First-principles data

ordered InP0.125As0.875 (No. 121) | DFT (PBEsol) | lattice constant a: 6.068 Å | lattice constant c: 24.23 Å | density: 5.486 g/cm³ | mean distance to the nearest neighbour: 2.612 Å | shortest distance from P to its first shell of neighbours: 2.566 Å | longest distance from P to its first shell of neighbours: 2.566 Å
WSiC2 (R3m) | DFT (PBE) | density: 8.328 g/cm³ | mean distance to the nearest neighbour: 1.939 Å | lattice constant a: 3.109 Å | lattice constant c: 16.86 Å | mean distance from the W site to its 4 nearest neighbours: 2.063 Å
Zr3CN2 (No. 71), uniaxial strain ε = +1% along [001] | DFT (PBEsol) | density of states within about 0.2 eV of the Fermi level: 0.286 states/eV per atom | energy relative to the unstrained cell: 1.488 meV/atom | uniaxial stress, positive in tension: 4.035 GPa
ordered GaP0.5Sb0.5 (No. 115), +2% biaxial strain parallel to (001) | PET-OMAD-S (machine-learned potential) | volume: 24.5 Å³ per atom
NiPtV (No. 44), uniaxial strain ε = +1% along [100] | DFT (PBEsol) | longest distance from V to its first shell of neighbours: 2.721 Å | mean transverse strain: -0.307 %
BiIn2GaO6 (R3) | vdW-DF | energy of formation: -1.52 eV per atom
MoWP2I2 (No. 187) | PBE+D3(BJ) | lattice constant a: 3.327 Å | lattice constant c: 12.17 Å | density: 8.475 g/cm³ | mean distance to the nearest neighbour: 2.611 Å | shortest distance from Mo to its first shell of neighbours: 2.426 Å | longest distance from Mo to its first shell of neighbours: 2.426 Å
BaCaTi2O6 (P4/mmm), -1% uniaxial strain along [110] | DFT (r2SCAN) | volume: 12.1 Å³ per atom
ordered Zr0.5Ti0.5O2 (No. 65), +1% biaxial strain parallel to (001) | PET-OMAD-S (machine-learned potential) | volume: 11.7 Å³ per atom
Ag2As2SnS6 (No. 147) | DFT (PBE) | energy of formation: -0.16 eV per atom
B2 NiAl (Pm-3m), -0.8% biaxial strain in the (110) plane | EAM (force field) | energy relative to the unstrained cell: 1.515 meV/atom | mean in-plane stress, positive in tension: -2.730 GPa
AlNaO2 (No. 160), at p = 4.5 GPa | PET-OMat-S (machine-learned potential) | volume: 10.3 Å³ per atom
Mn3Fe13 (No. 123), +0.75% biaxial strain parallel to (001) | MACE-MPA-0 (machine-learned potential) | volume: 11.6 Å³ per atom
ordered SnS0.5Se0.5, 2D sheet | DFT (PBE) | calculated smallest direct gap: 1.086 eV
Sb2O2BrI (P4mm) | MACE-MPA-0+D3(BJ) (machine-learned potential) | lowest optical phonon at the zone centre (negative if imaginary): -42.78 cm⁻¹
NaGe2 (No. 164) | WC | volume: 23.8 Å³ per atom
GaAgSeTe (No. 156), uniaxial strain ε = -2.4% along [0001] | DFT (PBEsol) (remark: doubtful) | energy relative to the unstrained cell: 2.464 meV/atom
ordered Zn0.75Hg0.25Te (No. 186) | DFT (PBE) | mean electron mass: 0.06 electron masses
Co2Sr2O5 (No. 123), AFM, alternating (100) planes | DFT (PBEsol) | volume: 12.0 Å³ per atom [experiment: Co2Sr2O5 (Ima2): volume = 13.36 Å³/atom (diffraction)]
VSiC2 (No. 186), in the WSiC2 lattice | SCAN | density of states within about 0.2 eV of the Fermi level: 0.483 states/eV per atom
hcp Y, uniaxial strain ε = +1.5% along [11-20] | DFT (r2SCAN) | calculated band gap: 0.00 eV [experiment: unstrained Y (α, P63/mmc): band gap = 0 eV (a metal, no gap)]
Pb8HgAu (No. 21), +3% biaxial strain parallel to (010) | vdW-DF-cx | density of states at the Fermi level: 0.486 states/eV per atom
InAlN2 (P3m1), +1% uniaxial strain along [0001] | DFT (PBEsol) | calculated band gap: 0.85 eV [experiment: Al0.5In0.5N (alloy, wurtzite, P63mc): optical gap = 2.56 eV (film, sputtered on sapphire, degenerate n-type 10^20-10^21 cm-3, Burstein-Moss shifted)]
perovskite NaSbO3 (Pnma), started as Pna21 | HSE03 | calculated smallest direct gap: 2.726 eV [experiment: NaSbO3 (ilmenite, R-3): band gap = 3.6 eV]
bcc Fe | DFT (PBE) | density of states within about 0.2 eV of the Fermi level: 0.966 states/eV per atom | mean Fermi velocity: 3.966 10⁵ m/s | spin polarisation near the Fermi level: 45.80 % | largest spin moment on one atom: 2.201 μB | Drude plasma energy (mean over directions): 6.700 eV | resistivity times mean free path, ρλ (mean over directions): 5.421 10⁻¹⁶ Ω m² [experiment: ordered moment = 2.22 μB (bcc, for Fe, polarised neutron diffraction), plasma energy = 4.09 eV (by Drude fit to optical constants)]
Cd3S2Se (No. 156), at p = 3 GPa | revTPSS | calculated smallest direct gap: 0.990 eV
B3N2P (No. 44) | DFT (PBE) (remark: doubtful) | hole mass (harmonic mean over directions): 0.367 m_e
SnPtS4 (P2/m), at 2 GPa | PBE+D3(BJ) | lowest optical phonon at the zone centre (negative if imaginary): 103.0 cm⁻¹
NbReS2Te2 (P-6m2) | PBE+D3(BJ) | density of states within about 0.2 eV of the Fermi level: 0.551 states/eV per atom
TaNb2VO10 (Pm) | PBEsol+U | calculated band gap: 1.57 eV
SiO2 (No. 63), +0.5% biaxial strain parallel to (100) | DFT (r2SCAN) | calculated band gap: 6.16 eV [experiment: unstrained SiO2 (phase not stated): band gap = 8.8 eV]
Zn2CaP2 (No. 164), +1.5% biaxial strain parallel to (11-20) | DFT (PBEsol) | hole mass (harmonic mean over directions): 0.218 m_e | energy relative to the unstrained cell: 3.798 meV/atom | mean in-plane stress, positive in tension: 2.298 GPa